Computed values

Crystal & Symmetry & System & Method & Remark & Mean atomic volume [Å³ per atom] & observed \\
\hline
Al2 N1 P1 & P3m1, No. 156 & - & GGA-PBEsol & - & 14.9 & - \\
LaFeS3 & R3m & at 6 GPa & MACE-MPA-0 (machine-learned potential) & - & 18.7 & - \\
B1 BaTe & - & - & MACE-MPA-0 (machine-learned potential) & - & 44.4 & volume 42.62 Å³/atom (diffraction) \\
Fe2 Mn1 Ni5 Pt4 & Pmmm, No. 47 & - & PET-OMat-S (machine-learned potential) & - & 12.9 & - \\
Co1 Ni1 Si2 & Pmn2_1, No. 31 & +3% biaxial strain in the (100) plane & SevenNet-l3i5 (machine-learned potential) & doubtful: it relaxed to a cell whose proportions differ from the given one's by over 8% & 11.9 & - \\
CuPt-ordered In0.5Ga0.5Sb & - & at 3 GPa & DFT-LDA & - & 29.2 & - \\
CaCuP & P63/mmc & - & PET-MAD-S 1.6 (machine-learned potential) & - & 18.3 & - \\
4H-ZnS & - & - & vdW-DF-cx & - & 19.4 & volume 19.81 Å³/atom (4-layer polytype, diffraction) \\